- Ti2VO4 (space group C2/m): r2SCAN+U formation energy -2.84 eV per atom
- MnCo₄Ga₅ (space group P4/mmm, #123): r2SCAN formation energy -0.18 eV per atom
- In₅Se₅Br (space group Pmn2₁, #31): r2SCAN+rVV10 formation energy -0.69 eV per atom
- SrCa₂Zn₄ (space group Immm, #71): LDA formation energy -0.23 eV per atom
- NaLa5Mg4W4O24 (space group Cm): HSE06 formation energy -2.85 eV per atom
- ordered Ta₀.₅Nb₀.₅O₂ (space group C2/m, #12): r2SCAN formation energy -2.83 eV per atom
- Ca₂Ti₃O₈ (space group C2/m, #12): r2SCAN+U formation energy -3.42 eV per atom
- CsMo₆Se₇ (space group R3̄, #148): r2SCAN formation energy -0.75 eV per atom
- CdInAlSe₄ (space group I4̄, #82): r2SCAN+rVV10 formation energy -0.83 eV per atom
- Ba₂Rh₃Sn (space group R3̄m, #166): r2SCAN+rVV10 formation energy -0.44 eV per atom
- ScPtGe (space group Pnma): r2SCAN formation energy -1.15 eV per atom
- NiAuGe₂ (space group P3̄m1, #164): r2SCAN formation energy -0.09 eV per atom
- CaGeO3 perovskite (space group Pnma): HSE06 formation energy -2.30 eV per atom [expt.: CaGeO3 (P-1): formation enthalpy = -1280 kJ/mol, or -2.66 eV/atom (298 K, thermochemical tables)]
- Hf₄BN₃ (space group R3̄m, #166): r2SCAN formation energy -1.62 eV per atom
- CdAl₂O₄ (cadmium aluminate) (space group R3̄, #148): r2SCAN0 formation energy -2.77 eV per atom [expt.: CdAl2O4 (phase not stated): formation enthalpy = -458.8 kcal/mol (298 K)]
- L12 VPt₃: r2SCAN formation energy -0.53 eV per atom [expt.: VPt3 (I4/mmm): formation enthalpy = -110 kJ/mol (direct synthesis calorimetry at 1473 K)]